Calculated properties

MnFe₂Ni₃ in C2/m, -3% axial strain in the [100] direction
functional: MACE-MPA-0 (machine-learned potential)
volume per atom: 11.3 A^3/atom

ordered Pt₂Ge₀.₅Si₀.₅ in P-6m2
functional: PBE
volume per atom: 15.6 A^3/atom

ordered Hg₀.₂₅Zn₀.₇₅S in Pm
functional: PBE+D3
volume per atom: 21.3 A^3/atom

TaSnPt₂S₈ in P2/m
functional: r²SCAN+D3(BJ)
volume per atom: 20.3 A^3/atom

Ce2MnN2Cl2 in I4/mmm, +3% uniaxial strain along [001]
functional: PBEsol
volume per atom: 16.4 A^3/atom

SrHfSi3O9 in P-6c2
functional: BLYP
volume per atom: 14.3 A^3/atom

Ta₂NbVO₁₀ in Pm
functional: PBE
volume per atom: 13.8 A^3/atom

SiC in Pmma, at 2 GPa
functional: r²SCAN+D4
volume per atom: 10.4 A^3/atom
measured: SiC (24-layer polytype, R3m) at ambient pressure: volume = 10.37 Å³/atom (diffraction)

KLaTi₂O₆ in Amm2, -2% axial strain in the [100] direction
functional: PET-OMAD-S (machine-learned potential)
volume per atom: 12.0 A^3/atom

β-Si₃N₄ in P6₃/m, initial space group P63/m
functional: PBE
volume per atom: 10.6 A^3/atom
measured: volume = 10.39 Å³/atom (200 K, diffraction)

Ti₃Nb₂Cu₅ in P3m1
functional: PBEsol
volume per atom: 14.3 A^3/atom

TiSiC2 in P3m1
functional: PBE
volume per atom: 11.9 A^3/atom

ScGa₃O₆ in Cm
functional: PBE
volume per atom: 11.0 A^3/atom

HfMoN2 in P-6m2, -4.5% biaxial strain in the (0001) plane
functional: PET-OMAD-S (machine-learned potential)
volume per atom: 11.5 A^3/atom

zinc-blende GaSb, -2% (001) biaxial strain
functional: PBE
volume per atom: 29.3 A^3/atom

ordered In₀.₅Al₀.₅As₀.₇₅P₀.₂₅ in Pmm2
functional: PET-OMat-S (machine-learned potential)
volume per atom: 25.6 A^3/atom

AlB₂N₃ in Amm2, at p = 3 GPa
functional: LDA
volume per atom: 9.0 A^3/atom

AgGaSeTe in Cm
functional: LDA
volume per atom: 21.8 A^3/atom

CdSn₃O₄ in P4mm
functional: PBE+D3(BJ)
volume per atom: 16.9 A^3/atom

fluorite SiO₂
functional: PBE
volume per atom: 8.0 A^3/atom
measured: SiO2 (P3121): volume = 12.56 Å³/atom (diffraction)

ordered Zr₁.₅Ti₀.₅O₃Se in Pm
functional: PBE
volume per atom: 15.5 A^3/atom

ordered ZnS₀.₅Se₀.₅ in R3m
functional: PBEsol
volume per atom: 20.8 A^3/atom

In4AlGaSb6 in P3m1, -0.8% biaxial strain in the (0001) plane
functional: PET-MAD-S 1.6 (machine-learned potential)
volume per atom: 32.7 A^3/atom

Ge₂Si₃C₃Sn₂ in R3m, -2% (0001) biaxial strain
functional: PET-OMat-S (machine-learned potential)
volume per atom: 16.6 A^3/atom